formula	space group	system	method	remark	highest Γ-point phonon frequency [cm-1]	experimental value
orthorhombic Ge₅Si	Imm2, orthorhombic	-	Tersoff (force field)	without LO-TO splitting	427	-
Mg2AuAg	Fm-3m	-	LDA	without LO-TO splitting	265	-
Mo₂Se₂TeS	-	isolated sheet, isotropic in-plane strain of +3%	CHGNet 0.3.0 (machine-learned potential)	without LO-TO splitting	278	-
h-BN-type MgO	-	under 4 GPa	LDA	without LO-TO splitting	573	MgO (rocksalt, Fm-3m) at ambient pressure: highest zone-centre phonon = 396 cm⁻¹ (single crystal, 300 K, infrared spectroscopic ellipsometry)
K4BiPCl12	R-3m	-	MACE-MPA-0 (machine-learned potential)	without LO-TO splitting	434	-
cubic CdF₂	-	(001) biaxial strain, ε = -2.4%	PBEsol	without LO-TO splitting	334	unstrained CdF2 (Fm-3m): highest zone-centre phonon = 315 cm⁻¹ (300 K, Raman scattering)
Cu5Cl3Br2	Immm	-	GFN1-xTB (tight binding)	without LO-TO splitting	225	-
In3PAsSb	P3m1	-	PBEsol	without LO-TO splitting	300	-
trigonal HfSSe	P-3m1, trigonal	-	r²SCAN+rVV10	without LO-TO splitting	322	-
trigonal TiMoAlC (titanium molybdenum aluminum carbide)	P-3m1, trigonal	-	PET-OMat-S (machine-learned potential)	without LO-TO splitting	655	-
SnGe2O6	C2	-	LDA	doubtful: it relaxed to a cell whose proportions differ from the given one's by over 8%; without LO-TO splitting	825	-
orthorhombic Sn₂CO₆	C222, orthorhombic	-	SevenNet-l3i5 (machine-learned potential)	without LO-TO splitting	1071	-
trigonal Ga₅AlN₅Sb	P3m1, trigonal	-	PET-OMat-S (machine-learned potential)	without LO-TO splitting	736	-
cubic intermetallic NaCu₂	Fd-3m, cubic	-	optB88-vdW	without LO-TO splitting	260	-
monoclinic Hf₆C₅ (hafnium carbide)	C2/m, monoclinic	-	PET-OMAD-S (machine-learned potential)	without LO-TO splitting	662	-
hexagonal NbC (niobium carbide)	P6₃/mmc, hexagonal	-	PBE	without LO-TO splitting	665	-